First-principles data

Ca2YS3 (P-3m1), +1.5% uniaxial strain along [0001] by HSE -> calculated band gap 0.0 eV
α-AgGaO<sub>2</sub> (R-3m), +2% uniaxial strain along [11-20], other dimensions held by GW (G0W0 from HSE06) -> calculated band gap 2.4 eV; vs measured: unstrained AgGaO2 (3-layer polytype, R-3m): band gap = 2.5 eV (powder, diffuse reflectance)